Simulation summary

| Formula | Space group | System | expt. | Theory | Remark | Result |
|---|---|---|---|---|---|---|
| Pd3Se2 | R32 | at 2.5 GPa | - | rSCAN | - | theoretical band-gap energy 0.00 eV |
| Ba3Sb2 | P-3m1 | - | - | DFT-LDA | - | atomic volume 41.4 Å3/atom |
| Sr<sub>2</sub>TlInBr<sub>5</sub>Cl | P1 | - | - | vdW-DF-cx | - | atomic volume 36.9 Å3/atom |
| MgZn2O3 | I-4m2 | - | MgZn2O3 (alloy, P63mc): band gap = 3.99 eV (film, optical transmission) | HSE | - | theoretical minimum direct band gap 3.167 eV |
| TaW<sub>2</sub>Mo | Imm2 | - | - | r²SCAN | doubtful: differences from other cells or methods may come from unequal k-meshes, smearings or other settings | min. optical phonon freq. at Γ (imag. as negative) 150.9 cm-1 |
| ZnSiO3 | Amm2 | - | ZnSiO3 (amorphous): density = 3.86 g/cm³ (glass) | HSE | - | mass density 3.593 g/cm³; average nearest-neighbor distance 1.696 Å; lattice parameter a 2.882 Å; lattice parameter b 5.420 Å; unit-cell parameter c 8.372 Å; mean bond length between the Si site and its 4 nearest neighbours 1.648 Å |
| chalcopyrite ZnSiP<sub>2</sub> | I-42d | under uniaxial strain of +1.6% in the [100] direction, other dimensions fixed | - | r²SCAN | - | average nearest-neighbor distance 2.291 Å; shortest center-to-vertex distance in the Zn coordination polyhedron 2.376 Å; longest center-to-vertex distance in the Zn coordination polyhedron 2.378 Å |
| Ca<sub>4</sub>B<sub>2</sub>O<sub>6</sub>BrCl | P3m1 | - | - | GGA-PBEsol | without LO-TO splitting | highest optical phonon frequency at Γ 1269 cm-1 |
| KCuO | Cmcm | - | - | HSE03 | - | theoretical minimum direct band gap 2.339 eV; Voigt–Reuss–Hill shear modulus 8.11 GPa; polycrystalline Young's modulus (Hill) 22.11 GPa; Poisson's ratio (Voigt–Reuss–Hill average) 0.362; longitudinal wave speed c<sub>L</sub> in a polycrystal 3.551 km s⁻¹; polycrystalline transverse sound velocity 1.649 km s⁻¹ |
| Zr2AlC MAX phase | P63/mmc | - | - | r²SCAN | - | atomic volume 17.4 Å3/atom |
| Ag<sub>4</sub>Ge<sub>2</sub>S<sub>4</sub>TeSe | Cm | - | - | HSE | - | theoretical band-gap energy 1.45 eV |
| B<sub>4</sub>N<sub>3</sub>P | Cm | (001) biaxial strain, ε = -1% | - | vdW-DF2 | - | atomic volume 7.5 Å3/atom |